Computed values

With r2SCAN+rVV10, we obtain for WTi3Si3Ge (Pm) a calculated band gap of 0.00 eV. Calculations on Pb2HfSnO6 (lead hafnium tin oxide) (P4/mmm) with PBEsol yield a calculated band gap of 2.39 eV. Calculations on Au2Cl3 (gold chloride) (R-3c) (cell parameters taken from Li2Cl3) with LDA yield a calculated band gap of 0.00 eV. With HSE06, we obtain for Ni4TiSnO8 (F-43m) (remark: not the ground state) a calculated band gap of 2.76 eV. Calculations on Ba2AlTaO6 (barium aluminum tantalum oxide) (P4/mmm) (cell parameters taken from Sr2AlTaO6) with PBEsol yield a calculated band gap of 0.77 eV. With GW (G0W0@PBE), we obtain for cubic SrSnO3 a calculated band gap of 2.33 eV. As measured, SrSnO3 (Pnma) has a band gap of 4.0 eV (approximate value). With PBEsol, we obtain for CaSeO4 (I4_1/a) (cell parameters taken from CaMoO4) a calculated band gap of 3.45 eV. Calculations on the Y-Pt-Zn compound YPtZn (I4mm) (strained +1.5% in shear between [001] and [100]) with PBE yield a calculated band gap of 0.00 eV. Calculations on t-Te with WC (remark: doubtful: the gap is so narrow that the bands may be crossed or inverted) yield a calculated band gap of 0.14 eV. Experimentally, it has a band gap of 0.33 eV (bulk). With GLLB-SC, we obtain for MgZnSe2 (magnesium zinc selenide) (R3m) (external pressure of 4.5 GPa) a calculated band gap of 3.27 eV. With PBE, we obtain for orthorhombic MnCoSi (strained +3% in shear between [010] and [100]) a calculated band gap of 0.00 eV. Calculations on TiSe2 (titanium selenide) (P4_2/nmc) with HSE06 yield a calculated band gap of 0.43 eV. When TiSe2 (1T, normal state (1x1x1), P-3m1) is measured, the band gap is 0.07 eV (300 K, earlier equilibrium experiments).